LiNO₃ (lithium nitrate) (R3̄c) was studied in PET-OMat (a learned potential that was trained on PBE), at its own relaxed structure and not DFT's, where its cell volume per atom equals 10 A^3/atom.
When As2Te3 (C2/m) is measured, the volume is 28.35 Å³/atom (300 K, diffraction). α-diarsenic tritelluride (C2/m) was studied in r²SCAN0, where its cell volume per atom equals 31 A^3/atom.